PET-OMat-S (machine-learned potential) run on AlB3N4 (space group P-4m2) finished: Tr(κL)/3 at 300 K = 196.8 W/(m·K), lattice thermal conductivity perpendicular to the c axis at 300 K = 230.4 W/(m·K), lattice contribution to the c-axis thermal conductivity at 300 K = 129.6 W/(m·K), directionally averaged lattice thermal conductivity at 300 K without isotope scattering = 219.7 W/(m·K)
r2SCAN run on BeZn2S3 (space group R3m) finished: Tr(κL)/3 at 300 K = 18.06 W/(m·K), lattice thermal conductivity perpendicular to the c axis at 300 K = 19.20 W/(m·K), lattice contribution to the c-axis thermal conductivity at 300 K = 15.79 W/(m·K), directionally averaged lattice thermal conductivity at 300 K without isotope scattering = 19.17 W/(m·K)
PET-MAD-S 1.6 (machine-learned potential) run on ScIn2AlN4 (space group Amm2), under 8 GPa finished: Tr(κL)/3 at 300 K = 62.53 W/(m·K), directionally averaged lattice thermal conductivity at 300 K without isotope scattering = 62.98 W/(m·K)
PET-OMat-S (machine-learned potential) run on AlB2N2P (space group I-4m2), under 5 GPa finished: Tr(κL)/3 at 300 K = 64.54 W/(m·K), lattice thermal conductivity perpendicular to the c axis at 300 K = 69.44 W/(m·K), lattice contribution to the c-axis thermal conductivity at 300 K = 54.73 W/(m·K), directionally averaged lattice thermal conductivity at 300 K without isotope scattering = 66.20 W/(m·K)
r2SCAN run on CdHg2Te3 (space group I-4m2) (remark: doubtful: two programs disagree under PBEsol) finished: Tr(κL)/3 at 300 K = 0.959 W/(m·K), lattice thermal conductivity perpendicular to the c axis at 300 K = 1.036 W/(m·K), lattice contribution to the c-axis thermal conductivity at 300 K = 0.806 W/(m·K), directionally averaged lattice thermal conductivity at 300 K without isotope scattering = 0.961 W/(m·K)
PET-MAD-S 1.6 (machine-learned potential) run on Mg2ZnO3 (space group I4/mmm), +1.2% uniaxial strain along [110] finished: Tr(κL)/3 at 300 K = 16.54 W/(m·K), lattice thermal conductivity perpendicular to the c axis at 300 K = 18.13 W/(m·K), directionally averaged lattice thermal conductivity at 300 K without isotope scattering = 17.07 W/(m·K)
PET-MAD-S 1.6 (machine-learned potential) run on scheelite-type lead molybdenum oxide finished: Tr(κL)/3 at 300 K = 1.224 W/(m·K), lattice thermal conductivity perpendicular to the c axis at 300 K = 1.306 W/(m·K), lattice contribution to the c-axis thermal conductivity at 300 K = 1.060 W/(m·K), directionally averaged lattice thermal conductivity at 300 K without isotope scattering = 1.228 W/(m·K) [measured: thermal conductivity 1.5 W/(m K) (scheelite, single crystal, 298 K), thermal conductivity 1.5 W/(m K) (295 K, quoted from Pinnow et al.), thermal conductivity 1.5 W/(m K) (along c)]
PET-OMat-S+D3(BJ) (machine-learned potential) run on rhombohedral tungsten(IV) sulfide finished: Tr(κL)/3 at 300 K = 129.5 W/(m·K), lattice thermal conductivity perpendicular to the c axis at 300 K = 192.8 W/(m·K), lattice contribution to the c-axis thermal conductivity at 300 K = 2.702 W/(m·K), directionally averaged lattice thermal conductivity at 300 K without isotope scattering = 179.6 W/(m·K) [measured: WS2 (P63/mmc): thermal conductivity 53 W/(m K) (bilayer), thermal conductivity 124 W/(m K) (in the basal plane, 295 K), thermal conductivity 2.9 W/(m K) (along c, 295 K, frequency-domain thermoreflectance)]
r2SCAN run on ScGaAl2N4 (space group Cmmm) finished: Tr(κL)/3 at 300 K = 13.53 W/(m·K), directionally averaged lattice thermal conductivity at 300 K without isotope scattering = 13.59 W/(m·K)
r2SCAN run on LiBeN (space group P21/c) finished: Tr(κL)/3 at 300 K = 17.00 W/(m·K), directionally averaged lattice thermal conductivity at 300 K without isotope scattering = 17.41 W/(m·K)
PET-OMAD-S (machine-learned potential) run on hafnium(IV) silicate (space group P-421m) finished: Tr(κL)/3 at 300 K = 4.748 W/(m·K), lattice thermal conductivity perpendicular to the c axis at 300 K = 5.140 W/(m·K), lattice contribution to the c-axis thermal conductivity at 300 K = 3.964 W/(m·K), directionally averaged lattice thermal conductivity at 300 K without isotope scattering = 4.759 W/(m·K) [measured: HfSiO4 (I41/amd): thermal conductivity 11 W/(m K) (polycrystal, 295 K), thermal conductivity 13.3 W/(m K) (polycrystal, 97.6% dense, 303 K, laser flash and hot disk)]
PBEsol run on In8Bi7P (space group F-43m) (remark: doubtful; metallic, and in good metals electrons carry most of the heat; the lattice part leaves out scattering by electrons, so may be too high) finished: Tr(κL)/3 at 300 K = 1.259 W/(m·K), directionally averaged lattice thermal conductivity at 300 K without isotope scattering = 1.259 W/(m·K)
PBEsol run on magnesium carbodiimide (space group R-3m), uniaxial [0001] strain of +2% (remark: doubtful) finished: Tr(κL)/3 at 300 K = 24.27 W/(m·K), lattice contribution to the c-axis thermal conductivity at 300 K = 29.40 W/(m·K), directionally averaged lattice thermal conductivity at 300 K without isotope scattering = 25.13 W/(m·K)
PBEsol run on Zn6SeO5 (space group P31m) finished: Tr(κL)/3 at 300 K = 10.87 W/(m·K), lattice thermal conductivity perpendicular to the c axis at 300 K = 10.62 W/(m·K), lattice contribution to the c-axis thermal conductivity at 300 K = 11.37 W/(m·K), directionally averaged lattice thermal conductivity at 300 K without isotope scattering = 11.33 W/(m·K)
r2SCAN run on zircon scandium orthovanadate finished: Tr(κL)/3 at 300 K = 4.433 W/(m·K), lattice thermal conductivity perpendicular to the c axis at 300 K = 4.541 W/(m·K), lattice contribution to the c-axis thermal conductivity at 300 K = 4.217 W/(m·K), directionally averaged lattice thermal conductivity at 300 K without isotope scattering = 4.437 W/(m·K)
PET-OMAD-S (machine-learned potential) run on In2AlSb3 (space group P3m1) finished: Tr(κL)/3 at 300 K = 9.656 W/(m·K), lattice thermal conductivity perpendicular to the c axis at 300 K = 10.47 W/(m·K), lattice contribution to the c-axis thermal conductivity at 300 K = 8.028 W/(m·K), directionally averaged lattice thermal conductivity at 300 K without isotope scattering = 9.723 W/(m·K)
r2SCAN run on alpha-germanium finished: Tr(κL)/3 at 300 K = 61.58 W/(m·K), directionally averaged lattice thermal conductivity at 300 K without isotope scattering = 69.86 W/(m·K) [measured: thermal conductivity 0.59 W/(cm K) (diamond, 298 K)]
r2SCAN run on hexagonal dilithium peroxide (space group P63/mmc), biaxial ε∥ = +0.8%, (0001) plane (remark: doubtful) finished: Tr(κL)/3 at 300 K = 6.615 W/(m·K), lattice contribution to the c-axis thermal conductivity at 300 K = 5.313 W/(m·K), directionally averaged lattice thermal conductivity at 300 K without isotope scattering = 6.688 W/(m·K)
PET-OMAD-S+D3(BJ) (machine-learned potential) run on TiGeO4 (space group I-4m2) finished: Tr(κL)/3 at 300 K = 18.62 W/(m·K), lattice thermal conductivity perpendicular to the c axis at 300 K = 21.33 W/(m·K), lattice contribution to the c-axis thermal conductivity at 300 K = 13.20 W/(m·K), directionally averaged lattice thermal conductivity at 300 K without isotope scattering = 18.91 W/(m·K)
r2SCAN run on In2CO (space group P-4m2) (remark: doubtful: two programs disagree under PBEsol) finished: Tr(κL)/3 at 300 K = 40.38 W/(m·K), lattice contribution to the c-axis thermal conductivity at 300 K = 30.85 W/(m·K), directionally averaged lattice thermal conductivity at 300 K without isotope scattering = 40.70 W/(m·K)
r2SCAN run on RbNaO (space group R-3m) finished: Tr(κL)/3 at 300 K = 1.754 W/(m·K), lattice thermal conductivity perpendicular to the c axis at 300 K = 2.428 W/(m·K), directionally averaged lattice thermal conductivity at 300 K without isotope scattering = 1.756 W/(m·K)
PET-MAD-S 1.6 (machine-learned potential) run on Al3B2As5 (space group R3m) finished: Tr(κL)/3 at 300 K = 50.38 W/(m·K), lattice thermal conductivity perpendicular to the c axis at 300 K = 56.64 W/(m·K), directionally averaged lattice thermal conductivity at 300 K without isotope scattering = 50.77 W/(m·K)
PBEsol run on MgCdZn2S4 (space group Amm2) (remark: doubtful) finished: Tr(κL)/3 at 300 K = 6.330 W/(m·K), directionally averaged lattice thermal conductivity at 300 K without isotope scattering = 6.483 W/(m·K)
r2SCAN run on 4H-zinc monosulfide, uniaxial [0001] strain of -0.8% finished: Tr(κL)/3 at 300 K = 31.50 W/(m·K), lattice thermal conductivity perpendicular to the c axis at 300 K = 31.81 W/(m·K), lattice contribution to the c-axis thermal conductivity at 300 K = 30.87 W/(m·K), directionally averaged lattice thermal conductivity at 300 K without isotope scattering = 34.82 W/(m·K) [measured: unstrained ZnS (F-43m): thermal conductivity 27 W/(m K) (300 K); unstrained ZnS (phase not stated): thermal conductivity 27 W/(m K) (polycrystal, CVD, multispectral grade); unstrained ZnS (wurtzite, P63mc): thermal conductivity 27 W/(m K) (in the basal plane)]